Computed values

Within HSE06+D3, C8H7ClO2Ru (P-1) (at 2 GPa) is found to have a unit-cell parameter a of 6.386 Å, a b lattice parameter of 7.318 Å, a lattice constant c of 9.095 Å, a volumetric mass density of 2.285 g/cm^3, an average nearest-neighbor distance of 1.222 Å and a shortest C–neighbor distance in the first coordination shell of 1.075 Å.

As measured, Bi4Ta2O11 (phase not stated) has a density of 9.306 g/cm³ (from XRD lattice parameters). Bi4Ta2O11 (bismuth tantalum oxide) (P-1) was studied in r2SCAN, where its unit-cell parameter a equals 6.614 Å, its b lattice parameter equals 7.678 Å, its lattice constant c equals 9.933 Å, its volumetric mass density equals 9.216 g/cm^3 and its average nearest-neighbor distance equals 2.048 Å.

Within r2SCAN, Sn3Ge7Si2 (Cm) (+1% biaxial strain in the (010) plane) is found to have a unit-cell parameter a of 15.59 Å, a b lattice parameter of 4.089 Å, a lattice constant c of 9.982 Å, a volumetric mass density of 4.998 g/cm^3, an average nearest-neighbor distance of 2.503 Å and a shortest Ge–neighbor distance in the first coordination shell of 2.418 Å.

HfZrCdC (hafnium zirconium cadmium carbide) (Amm2) was studied in r2SCAN, where its unit-cell parameter a equals 4.640 Å, its b lattice parameter equals 3.292 Å, its lattice constant c equals 18.22 Å, its volumetric mass density equals 9.406 g/cm^3, its average nearest-neighbor distance equals 2.396 Å and its shortest Zr–neighbor distance in the first coordination shell equals 2.244 Å.

the Ba-Cu-Bi compound BaCu2Bi4 (Cmmm) was studied in r2SCAN+D3(BJ), where its unit-cell parameter a equals 4.617 Å, its b lattice parameter equals 18.23 Å, its lattice constant c equals 4.649 Å, its volumetric mass density equals 9.340 g/cm^3, its average nearest-neighbor distance equals 2.851 Å and its shortest Cu–neighbor distance in the first coordination shell equals 2.543 Å.

NbWMoS6 (niobium tungsten molybdenum sulfide) (P3m1) (-3% uniaxial strain along [11-20]) was studied in r2SCAN+D3(BJ), where its unit-cell parameter a equals 3.221 Å, its lattice constant c equals 18.32 Å, its volumetric mass density equals 5.815 g/cm^3, its average nearest-neighbor distance equals 2.409 Å, its shortest S–neighbor distance in the first coordination shell equals 2.394 Å and its maximum first-shell S–neighbour separation r_max equals 2.451 Å.

In the lab, unstrained LaSeF (P63/mmc) shows a = 4.217, c = 8.188 Å. Within PBEsol, LaSeF (P6_3/mmc) (+2% biaxial strain in the (0001) plane) is found to have a unit-cell parameter a of 4.260 Å, a lattice constant c of 7.988 Å, a volumetric mass density of 6.267 g/cm^3, an average nearest-neighbor distance of 2.696 Å, a shortest La–neighbor distance in the first coordination shell of 2.459 Å and a maximum first-shell La–neighbour separation r_max of 2.459 Å.

Within r2SCAN, the Ag-Ru compound Ag3Ru4 (R-3m) (+2% biaxial strain in the (0001) plane) is found to have a unit-cell parameter a of 2.800 Å, a lattice constant c of 48.19 Å, a volumetric mass density of 11.08 g/cm^3, an average nearest-neighbor distance of 2.650 Å, a shortest Ru–neighbor distance in the first coordination shell of 2.538 Å and a maximum first-shell Ru–neighbour separation r_max of 2.916 Å.

Within r2SCAN+rVV10, HfSTe (R-3m) (at 6 GPa) is found to have a unit-cell parameter a of 3.682 Å, a lattice constant c of 36.05 Å, a volumetric mass density of 7.958 g/cm^3, an average nearest-neighbor distance of 2.614 Å, a shortest Hf–neighbor distance in the first coordination shell of 2.498 Å and a maximum first-shell Hf–neighbour separation r_max of 2.498 Å.

Within r2SCAN, the Mg-Y compound Mg5Y (P4/mmm) is found to have a unit-cell parameter a of 3.520 Å, a lattice constant c of 11.62 Å, a volumetric mass density of 2.428 g/cm^3 and an average nearest-neighbor distance of 3.105 Å.

Mn6GaGe (manganese gallium germanide) (P-6m2) was studied in r2SCAN, where its unit-cell parameter a equals 5.460 Å, its lattice constant c equals 4.410 Å, its volumetric mass density equals 6.883 g/cm^3 and its average nearest-neighbor distance equals 2.698 Å.

Within r2SCAN, PtNiCuAl (Pmmm) is found to have a unit-cell parameter a of 3.513 Å, a b lattice parameter of 3.760 Å, a lattice constant c of 3.808 Å, a volumetric mass density of 11.37 g/cm^3 and an average nearest-neighbor distance of 2.573 Å.